Simulation summary

With PBE+D3(BJ), we obtain for CuGaAsCl (I2₁2₁2₁) (external pressure of 8 GPa) a hole eff. mass (directional harmonic avg.) of 0.426 m_0.
Calculations on wurtzite AlSb (P63mc) (-4.5% biaxial strain in the (0001) plane, other dimensions held) with PBEsol yield a hole eff. mass (directional harmonic avg.) of 0.244 m_0, a strain energy E_s of 54.43 meV per atom and a mean in-plane normal stress in the tension-positive convention of -7.194 GPa. As measured, unstrained AlSb (F-43m) has a hole mass of 0.4 m_e (mean value).
Calculations on ordered MoSe₀.₅Te₁.₅ (P3m1) (biaxially strained by -1.2% in the (0001) plane) with LDA yield a hole eff. mass (directional harmonic avg.) of 1.682 m_0.
With PBEsol, we obtain for Pb2ZrTiO6 (Pmm2) (-0.75% biaxial strain in the (001) plane) (remark: doubtful) a hole eff. mass (directional harmonic avg.) of 0.509 m_0.
Calculations on NaCl-type strontium sulphide (external pressure of 1.5 GPa) with PBE yield a hole eff. mass (directional harmonic avg.) of 0.536 m_0.
Calculations on SnGeSeTe (R3m) (biaxially strained by -1% in the (112̄0) plane) with LDA (remark: doubtful: the gap is so narrow that the bands may be inverted) yield a hole eff. mass (directional harmonic avg.) of 0.166 m_0.
Calculations on In₂Ga₃Al₃N₈ (Pm) with rSCAN yield a hole eff. mass (directional harmonic avg.) of 0.674 m_0.
With PBE, we obtain for LuInGaAlO6 (Cm) (remark: doubtful) a hole eff. mass (directional harmonic avg.) of 2.442 m_0.
With r2SCAN, we obtain for zinc-blende ZnO (biaxially strained by +1.5% in the (111) plane) a hole eff. mass (directional harmonic avg.) of 0.582 m_0, a strain energy E_s of 4.312 meV per atom and a mean in-plane normal stress in the tension-positive convention of 3.841 GPa. As measured, unstrained ZnO (wurtzite, P63mc) has a hole mass of 0.59 m_e.
With LDA, we obtain for GdScO3 (P3m1) (remark: doubtful) a hole eff. mass (directional harmonic avg.) of 1.023 m_0.
With LDA, we obtain for Ge₂Y₂Te₅ (P3̄m1) (-1.5% [11̄00] uniaxial strain, lateral dimensions fixed) a hole eff. mass (directional harmonic avg.) of 0.367 m_0, a strain energy E_s of 1.750 meV per atom and a tension-positive uniaxial stress of -1.286 GPa.
With r2SCAN, we obtain for PbZnSSe (P6₃mc) (lattice fixed to that of PbCdSSe) a hole eff. mass (directional harmonic avg.) of 0.628 m_0.
With PBEsol, we obtain for ordered CdS₀.₈Se₀.₂ (R3m) (biaxially strained by -0.8% in the (101̄0) plane) (remark: doubtful: the differences between the cells may be largely numerical noise or rounding) a hole eff. mass (directional harmonic avg.) of 0.292 m_0.
With r2SCAN, we obtain for ordered W₀.₂₅Mo₀.₇₅S₂ (Pmm2) a hole eff. mass (directional harmonic avg.) of 0.729 m_0.
Calculations on ZrSi₃O₈ (C2) with PBEsol (remark: doubtful) yield a hole eff. mass (directional harmonic avg.) of 3.704 m_0.
Calculations on Sn₄PbSTe₄ (R3m) with PBE (remark: doubtful: the gap is so narrow that the bands may be inverted) yield a hole eff. mass (directional harmonic avg.) of 0.090 m_0.
Calculations on Cd₂Zn₂S₃Se (Cm) with PBEsol yield a hole eff. mass (directional harmonic avg.) of 0.342 m_0.
Calculations on cadmium thiogallate (Fd3̄m) with mBJ yield a hole eff. mass (directional harmonic avg.) of 0.834 m_0. Experiment gives CdGa2S4 (I-4) a hole mass of 0.59 m_e (single crystal, 10 K, analysis of measured exciton spectra).
With r2SCAN, we obtain for MgInSe2I (P2/m) a hole eff. mass (directional harmonic avg.) of 0.466 m_0.
Calculations on Sc₂InGa₂N₅ (R3̄m) with LDA yield a hole eff. mass (directional harmonic avg.) of 0.744 m_0.
Calculations on Al₃As₂Sb (I4̄m2) (under uniaxial strain of -1.5% in the [001] direction) with r²SCAN+D3(BJ) yield a hole eff. mass (directional harmonic avg.) of 0.244 m_0.
With PBEsol+D3, we obtain for Sr₃Si₂As₄ (C2/c) a hole eff. mass (directional harmonic avg.) of 0.360 m_0.
Calculations on BaSrZr2O6 (Cmcm) (-0.8% biaxial strain in the (001) plane) with PBE (remark: doubtful) yield a hole eff. mass (directional harmonic avg.) of 2.163 m_0.
With r²SCAN+D3(BJ), we obtain for KLiTe (P4/nmm) (+1.5% biaxial strain in the (001) plane) (remark: doubtful) a hole eff. mass (directional harmonic avg.) of 0.705 m_0.
Calculations on zirconium(IV) chloride (P2/c) (under uniaxial strain of -1.5% in the [010] direction) with PBE+D3(BJ) (remark: doubtful) yield a hole eff. mass (directional harmonic avg.) of 1.798 m_0.
Calculations on ordered Sn₀.₅Si₀.₅O₂ (C2) (under uniaxial strain of +0.8% in the [010] direction) with LDA (remark: doubtful) yield a hole eff. mass (directional harmonic avg.) of 4.687 m_0.
Calculations on InGa₂Al₂As₅ (R3m) with PBEsol yield a hole eff. mass (directional harmonic avg.) of 0.118 m_0.
With PBEsol, we obtain for MgZn₅O₆ (R3) (biaxially strained by -3% in the (101̄0) plane) a hole eff. mass (directional harmonic avg.) of 0.584 m_0, a strain energy E_s of 11.20 meV per atom and a mean in-plane normal stress in the tension-positive convention of -4.622 GPa.
Calculations on ordered AlP₀.₅As₀.₅ (Cm) with PW91 yield a hole eff. mass (directional harmonic avg.) of 0.293 m_0.
With LDA, we obtain for an atomically thin sheet of BiSb₃S₆ (uniaxial ΔL/L_0 = +2% along the in-plane direction orthogonal to a shortest lattice vector) a hole eff. mass (directional harmonic avg.) of 5.027 m_0.
Calculations on Cd₂Zn₃S₄Se (R3m) (biaxially strained by -2.4% in the (0001) plane) with PBEsol yield a hole eff. mass (directional harmonic avg.) of 0.323 m_0, a strain energy E_s of 10.05 meV per atom and a mean in-plane normal stress in the tension-positive convention of -2.941 GPa.
Calculations on Ba2PbTi3O9 (P4/mmm) (at 5 GPa) with LAK (remark: doubtful) yield a hole eff. mass (directional harmonic avg.) of 1.572 m_0.